Calculated properties

Calculations on Ba3O2S (P-3m1) with HSE yield a mean atomic volume of 25 Å3/atom. With LDA, we obtain for monoclinic AgCNS (at 16 GPa) a calculated minimum direct energy gap of 1.696 eV. In the lab, ZrSi (Pnma) shows a formation enthalpy of -35 kcal/mol (B27 orthorhombic). With HSE, we obtain for α-ZrSi (Pnma) (remark: doubtful: it includes the strain energy of another functional's geometry) an E_f of -1.0 eV per atom. As measured, CuSn (P63/mmc) has a volume of 19.33 Å³/atom (diffraction). Calculations on CuSn (R-3m) with BEEF-vdW yield a mean atomic volume of 20 Å3/atom. With r²SCAN, we obtain for AsGe2PRu4Sr2 (Amm2) a mean atomic volume of 19 Å3/atom. With GGA-PBEsol, we obtain for TlRbBi2S4 (C2) an electron effective mass of 0.37 m₀. With GGA-PBEsol, we obtain for AlGa2P2Sb (Cm) (on the lattice of Ga2AlP2As) a calculated minimum direct energy gap of 0.592 eV. Calculations on Ba2LaBiO6 (R-3) with GGA-PBEsol yield a lowest zone-center optical phonon frequency (negative if imaginary) of 30.40 cm-1, a mean electronic dielectric constant ε∞ of 4.961, an isotropically averaged refractive index n(λ → ∞) of 2.227 and a birefringence n∥ − n⊥ relative to the optic axis of -0.042. Calculations on MoNZr (P31m) with GGA-PBEsol (remark: without LO-TO splitting) yield a highest phonon wavenumber at q = 0 (without LO–TO splitting) of 605 cm-1. With optB86b-vdW, we obtain for NiSe (R-3m) a mean density of states in a window of roughly ±0.2 eV centred on EF of 0.776 states/eV per atom and an average Fermi velocity of 4.036 10⁵ m/s. Experimentally, Al2CdSe4 (I-4) has a band gap of 3.08 eV (13 K, optical energy gap). With r²SCAN, we obtain for Al2CdSe4 (P-42m) a calculated minimum direct energy gap of 2.318 eV. With r²SCAN, we obtain for BGa2Sb3 (Imm2) a lowest zone-center optical phonon frequency (negative if imaginary) of 60.03 cm-1, an average lattice thermal conductivity at 300 K of 30.80 W m-1 K-1 and a lattice thermal conductivity (κxx + κyy + κzz)/3 at 300 K with one isotope per element of 31.51 W m-1 K-1.